KMo2O4 (space group P-1, no. 2); HSE06; cell volume per atom 13.6 A^3/atom
NiPtRhIrO6 (space group R3, no. 146); r²SCAN+U; heat of formation -0.87 eV per atom
AlV3O6F2 (space group Pmmn); Boltzmann equation in the hybrid HSE06 (remark: without scattering by spins, k-mesh untested); κL,max/κL,min (HSE06, 300 K) 6.2; phonon thermal conductivity κph at 300 K in the direction of poorest heat conduction, calculated with HSE06 5.23 W/(m·K); direction-averaged lattice thermal conductivity κ_lat at 300 K from the HSE06 phonon BTE 20.74 W/(m·K)
LaAsO (space group P21/m, no. 11); r2SCAN; compression modulus 76 GPa
CuZnS2 (space group R3m, no. 160); r2SCAN; compression modulus 83 GPa
MgSc2O4 (space group Fd-3m), (311) surface; r2SCAN; surface energy per unit area 1.63 J/m^2
Mg16Ni21O40 (space group C2/m, no. 12), temperature: 300; r²SCAN+U; four-phonon contribution to the total scattering rate of heat-carrying phonons at 300 K (BTE, r2SCAN+U) 2.8 %; phonon mean free path at 50% cumulative lattice thermal conductivity at 300 K (BTE, r2SCAN+U) 123.1 nm
MnTiGeO5(101) surface (space group Pnnm, no. 58); r²SCAN+U; surface energy per unit area 0.58 J/m^2
CdTe3 (space group Im-3m, no. 229); r2SCAN; mass density 6.80 g/cc; energy relative to competing phases 107 meV per atom; cohesive energy 2.15 eV per atom; density of states at the Fermi level 0.35 per eV per atom
RuPtAl2(110) surface (space group P4/mmm, no. 123); r2SCAN; electron work function 4.93 eV
TlPb3Cu2GaGeO8 (space group P-1), temperature: 300; Boltzmann equation in PET-MAD, on a structure that the potential relaxed and DFT didn't; orientationally averaged κph at T = 300 K from the BTE with MLIP force constants 0.49 W/(m·K); lattice contribution to the thermal conductivity at 300 K, maximum over all directions (Boltzmann transport, machine-learnt potential) 0.61 W/(m·K); Boltzmann-transport lattice thermal conductivity κl along the poorest-conducting direction at 300 K from a machine-learned force field 0.35 W/(m·K); ratio of maximum to minimum directional lattice thermal conductivity at 300 K from the Boltzmann transport equation with a machine learning interatomic potential 1.71; directionally averaged lattice thermal conductivity κL of the isotopically pure crystal at 300 K from the phonon BTE with an ML potential 0.49 W/(m·K); average phonon linewidth-to-frequency ratio at 300 K from the Boltzmann transport equation with a machine-learned interatomic potential 5.52 %
Tl2Sr2Pb2Mg3Ge4S16 (space group I-42d); HSE06; calculated bandgap energy 3.33 eV
Mg2HfIr2Au(001) surface (space group P4/mmm, no. 123); PBEsol; electron work function 4.59 eV
Be15CrO16 (space group P-4m2); r²SCAN+U; compression modulus 220 GPa
TlScO3 (space group R3c, no. 161); r2SCAN; heat of formation -2.28 eV per atom
Y2S3 (space group Pnma); HSE06+D3; cell volume per atom 20.5 A^3/atom; vs experiment: Y2S3 (P21/m): volume 23.57 Å³/atom (293 K, diffraction)
Ni5Si3 (space group Amm2); r2SCAN; mass density 6.70 g/cc; energy relative to competing phases 113 meV per atom; cohesive energy 5.06 eV per atom; density of states at the Fermi level 0.45 per eV per atom
MgHf3B8 (space group P6/mmm, no. 191), spin-orbit: if heavy; the Boltzmann equation for a metal (r²SCAN, scaled by Ziman's formula, with PBEsol's spin-orbit correction); electrical resistivity due to phonon scattering at 77 K in the Ziman approximation, using r2SCAN with any correction for spin-orbit interaction 1.55 μΩ·cm
La3Ti2Ge4N11 (space group P4, no. 75); r2SCAN; heat of formation -1.01 eV per atom
CsTi6Ge4Si2Te6 (space group Fmmm, no. 69); r2SCAN; shear modulus G 22 GPa; elastic modulus 54 GPa
CaSc3O2N2 (space group R-3m, no. 166); r2SCAN; cell volume per atom 11.8 A^3/atom
Sb2TeSe2 (space group Pnma, no. 62); r²SCAN+D4; shear modulus G 10 GPa; elastic modulus 26 GPa
zinc-blende MgSe, temperature: 300; r2SCAN; κph ∥ c (300 K, BTE, r2SCAN) 26.85 W/(m·K)
LaYN2(10-14) surface (space group R-3m, no. 166); r2SCAN; surface energy per unit area 0.79 J/m^2